Computed values

[PET-OMAD-S (machine-learned potential)] LaRhGa₃ (I4mm) (remark: without LO-TO splitting): highest Γ-point phonon frequency = 237 cm^-1
[r²SCAN] SrFe₂F₆ (P3̄1m) (remark: doubtful: the result may have an error that comes from the set-up or the analysis; without LO-TO splitting): highest Γ-point phonon frequency = 451 cm^-1
[r²SCAN+rVV10] SnGeSeTe (Pmn21) (remark: without LO-TO splitting): highest Γ-point phonon frequency = 189 cm^-1
[GGA-PBEsol] Zn₂Cd₄SeTe₅ (P3m1) (remark: without LO-TO splitting): highest Γ-point phonon frequency = 215 cm^-1
[PET-OMat-S (machine-learned potential)] ZnPd₃ (I4/mmm) (remark: without LO-TO splitting): highest Γ-point phonon frequency = 210 cm^-1
[r²SCAN] discandium carbide (P3̄m1), +0.5% biaxial strain in the (0001) plane (remark: without LO-TO splitting): highest Γ-point phonon frequency = 467 cm^-1
[GGA-PBEsol] copper aluminum disulfide (P6₃/mmc), +1.2% uniaxial strain along [11-20] (remark: without LO-TO splitting): highest Γ-point phonon frequency = 494 cm^-1; vs expt.: unstrained CuAlS2 (I-42d): highest zone-centre phonon 446 cm⁻¹ (single crystal, 300 K, Raman scattering)
[r²SCAN] ordered Cd₀.₅Zn₀.₅Te (Pmm2), +1% biaxial strain in the (001) plane (remark: without LO-TO splitting): highest Γ-point phonon frequency = 184 cm^-1